First-principles data

According to HSE06@PBE, Ga2AlN3 (space group No. 156) ((0001) in-plane biaxial strain of -0.75%) has a calculated band gap E_g of 3.73 eV. As measured, Ga2AlN3 (alloy, P63mc) has a band gap of 4.09 eV (film, photoluminescence peak).

According to AM05, ordered CsPbCl2.5Br0.5 (space group No. 65) has a calculated band gap E_g of 1.92 eV.

According to PBEsol, Ga5SbP2As4 (space group No. 146) has a calculated band gap E_g of 0.00 eV.

According to WC, Fe2CoPd2 (space group No. 107) has a calculated band gap E_g of 0.00 eV.

According to PBEsol+D3, wurtzite SiC ([1-100] axis strained by +2.4%, remaining dimensions unchanged) has a calculated band gap E_g of 2.15 eV. In experiments on unstrained SiC (2H, P63mc), the band gap is 3.2 eV.

At the mBJ level, MgSiAs2O8 (space group No. 38) shows a calculated band gap E_g of 3.95 eV.

According to HSE06@PBE, Pb3HfF10 (space group Pmmm) has a calculated band gap E_g of 4.60 eV.

According to PBEsol, SmB5P (space group No. 99) has a calculated band gap E_g of 0.00 eV.